First-principles data

## Li3Bi (P6_3/mmc), -0.8% uniaxial strain parallel to [0001]
GW (G0W0 from PBE) results
calculated band gap: 0.85 eV
experimental value: unstrained Li3Bi (Fm-3m): band gap = 0.7 eV (thermal gap)

## cubic perovskite KNiF3 (Pm-3m), -0.75% (001) biaxial strain
DFT-PBE results
remark: not the ground state
lowest optical phonon at the zone centre (negative if imaginary): 128.8 cm⁻¹

## orthorhombic MoGe2, +1% uniaxial strain parallel to [001]
SevenNet-0 (machine-learned potential) results
energy relative to the unstrained cell: 0.759 meV/atom
uniaxial stress, positive in tension: 1.494 GPa

## GaAlBi2 (P-4m2), lattice fixed to that of GaAlSb2
HSEsol+SOC results
calculated band gap: 0.00 eV

## PtSSe, 2D sheet, under an in-plane biaxial strain of +1%
LDA+SOC results
remark: doubtful
electron affinity: 5.10 eV

## Co3AsO7 (R3m)
DFT (r2SCAN) results
largest spin moment on one atom: 2.900 μB

## BiSbS3 (R3m)
r2SCAN0 results
calculated band gap: 1.54 eV

## In2PSb (P3m1), P3m1-type order, 12% pairs of dissimilar atoms
DFT (r2SCAN) results
energy relative to the P3m1 order with 25% unlike pairs: -2.332 meV/atom

## B3ScAl2N6 (P31m)
RPBE results
remark: doubtful
hole mass (harmonic mean over directions): 2.319 m_e

## ZnHgTe2 (P4/mmm)
MACE-MPA-0 (machine-learned potential) results
shear modulus (Hill average): 16.35 GPa
Young's modulus (Hill average): 43.86 GPa
elastic constant C11: 67.20 GPa
elastic constant C12: 37.42 GPa
elastic constant C13: 33.34 GPa
elastic constant C33: 71.12 GPa

## Ag3CuNi2Sn2 (Pm)
PET-OMat-S (machine-learned potential) results
volume: 16.2 Å³/atom

## In2Ga3P5 (C2)
DFT-PBEsol results
formation energy: -0.31 eV/atom

## Ti3PtSi4 (P2_1/m)
DFT-PBEsol results
calculated band gap: 0.00 eV

## SnPtSe4, 2D sheet, under an in-plane biaxial strain of -1%
PET-MAD-S 1.6 (machine-learned potential) results
remark: without LO-TO splitting
highest zone-center phonon: 224 cm-1

## HfZr6CN6 (Cm)
DFT-PBE results
remark: doubtful: it includes the strain energy of another functional's geometry
formation energy: -1.73 eV/atom

## Cs2Cd2Br3Cl3 (R-3m)
DFT-PBEsol results
formation energy: -1.44 eV/atom

## YTiAl2O6 (I-42m)
PBEsol0 results
magnetic moment: 0.10 μB/atom

## WTa3Se2Te6 (P3m1)
revPBE results
remark: doubtful
density of states within about 0.4 eV of the Fermi level: 0.606 states/eV per atom

## NbSi3C2Ge2 (P3m1), under 6 GPa pressure
SCAN results
density of states within about 0.4 eV of the Fermi level: 0.340 states/eV per atom

## sphalerite-type CdSe, under 8 GPa pressure
DFT-PBEsol results
lattice constant a: 5.857 Å
density: 6.325 g/cm³
mean distance to the nearest neighbour: 2.536 Å
shortest distance from Se to its first shell of neighbours: 2.536 Å
longest distance from Se to its first shell of neighbours: 2.536 Å
change in volume: -10.99 %
experimental value: CdSe (sphalerite, F-43m) at ambient pressure: a = 6.05 Å (298 K); CdSe (zincblende, F-43m) at ambient pressure: density = 5.74 g/cm³ (300 K)

## HfGeSi2O8 (Imm2), at 10 GPa
AM05 results
hole mass (harmonic mean over directions): 1.519 m_e

## Li4Ti2SiGeO10 (P-4m2)
MACE-MPA-0 (machine-learned potential) results
formation energy: -2.67 eV/atom

## Ga3PAs2 (I-4m2), lattice fixed to that of In3PAs2
PBE+D3(BJ) results
calculated band gap: 0.00 eV

## Fe2PtNi (Pmm2), -1% (010) biaxial strain
CHGNet 0.3.0 (machine-learned potential) results
energy relative to the unstrained cell: 0.863 meV/atom
mean in-plane stress, positive in tension: -1.014 GPa

## Cd3ZnTe2Se2 (Pm), -2.25% biaxial strain in the (001) plane
PBE+D4 results
calculated smallest direct gap: 0.346 eV

## Ta2NbC3 (P-3m1)
PET-OMat-S (machine-learned potential) results
shear modulus (Hill average): 174.0 GPa
Young's modulus (Hill average): 438.5 GPa
elastic constant C11: 524.6 GPa
elastic constant C12: 176.5 GPa
elastic constant C13: 213.3 GPa
elastic constant C33: 486.8 GPa

## Al5P2As2Sb (Imm2)
GFN1-xTB (tight binding) results
remark: without LO-TO splitting
highest zone-center phonon: 418 cm-1

## H2CdO2 (P-3m1)
HSE06@PBE results
calculated band gap: 3.22 eV
experimental value: H2CdO2 (P-3m1): band gap = 4.45 eV (nanostructure, 40 nm, optical absorption)

## HfTiW2Mo2 (Imm2)
WC results
calculated band gap: 0.00 eV

## CdBr2, 2D sheet
DFT (r2SCAN) results
mean distance to the nearest neighbour: 2.798 Å
height between the outermost atoms: 3.130 Å
lattice constant a: 4.018 Å
mean distance from the Br site to its 3 nearest neighbours: 2.798 Å

## TiWSi4 (Amm2), -2.4% (001) biaxial strain
DFT-PBEsol results
remark: doubtful
energy relative to the unstrained cell: 14.53 meV/atom

## TiTa (P-6m2)
DFT-PBE results
formation energy: 0.15 eV/atom